| Crystal | Space group | System | Method | Calculated band-gap energy [eV] | observed |
|---|---|---|---|---|---|
| zircon-type LuVO4 | I41/amd | - | DD-PBE0 | 4.94 | band gap 3.79 eV (normal-incidence reflectance maximum) |
| Cu3Zn | P4/mmm | - | HSE12 | 0.00 | - |
| CsKLi2ZrSe4 | P2 | - | WC | 2.44 | - |
| Al2PbBr6 | R3 | - | r2SCAN+D3(BJ) | 2.68 | - |
| AgAuSn4 | P4/mmm | - | DFT-HSE06 | 0.00 | - |
| Ba3Bi2 | P-3m1 | - | HSE12s | 0.58 | - |
| AgAuBr2Cl2 | P-1 | - | DFT (LDA) | 0.29 | - |
| NaBeN | Cmce | - | DFT-HSE06 | 2.44 | - |
| ordered Mg0.2Zn0.8S0.8Se0.2 | R3m | (0001) plane strained biaxially by +3% | DFT (LDA) | 1.61 | - |
| HfPbSe3Te | P3m1 | - | r2SCAN+D3(BJ) | 0.00 | - |
| Ba3SSe2 | P-3m1 | - | MGGAC | 2.76 | - |
| Ca3Pb6BiSb2 | C2/m | cell parameters taken from Ca3In6BiSb2 | HISS | 0.00 | - |
| TiZr2Pt | Ama2 | on the lattice of TiNb2Pt | HISS | 0.00 | - |
| Zn3GaAlO6 | R3m | - | HISS | 4.22 | - |
| Cs2SCl4Br2 | I4/mmm | - | DFT-HSE06 | 2.52 | - |
| lithium niobate-type MgTiO3 | - | uniaxially strained by -1.5% along [0001], zero transverse strain | DD-r2SCANH | 5.62 | unstrained MgTiO3 (R-3): band gap 3.7 eV (298 K) |
| Nb2RhNiCu2Al2 | P-4m2 | - | SG4 | 0.00 | - |
| Ti3NbCN3 | Pmm2 | - | DFT-HSE06 | 0.00 | - |
| B1 InSe | - | +3% strain applied along the [001] axis | DFT-PBEsol | 0.00 | unstrained InSe (R3m): band gap 1.26 eV (300 K, Photoluminescence) |
| In7AsSb6 | R3m | - | DFT-PBEsol | 0.00 | - |
| LiBGeO4 | I-4 | - | DD-RSH-CAM | 9.28 | - |
| ThNI | P4/nmm | - | B3PW91 | 4.14 | - |
| HfTeF2 | R3m | - | rev-vdW-DF2 | 1.37 | - |
| Ba2CdGa2O6 | C2/m | - | PBEsol+D3(BJ) | 1.69 | - |
| Y4Al3N7 | R3m | - | DFT-r2SCAN | 0.62 | - |
| ordered CaHg0.5Zn0.5S2 | R3m | - | DFT-HSE06 | 1.99 | - |
| Ba4Au | Pm-3m | - | vdW-DF-C09 | 0.00 | - |
| VSn2S3Se3 | R3 | (0001) plane strained biaxially by +2.4% | HSE06+D3(BJ) | 0.00 | - |
| Sr2CuO2Cl | R-3m | - | MS-B86bl | 2.93 | - |
| Ba3SrLi3AgAs4 | Cm | - | DFT-HSE06 | 1.33 | - |
| ScRh3 | Pm-3m | - | AM05 | 0.00 | - |
| VRh | Cmmm | - | DFT-HSE06 | 0.00 | - |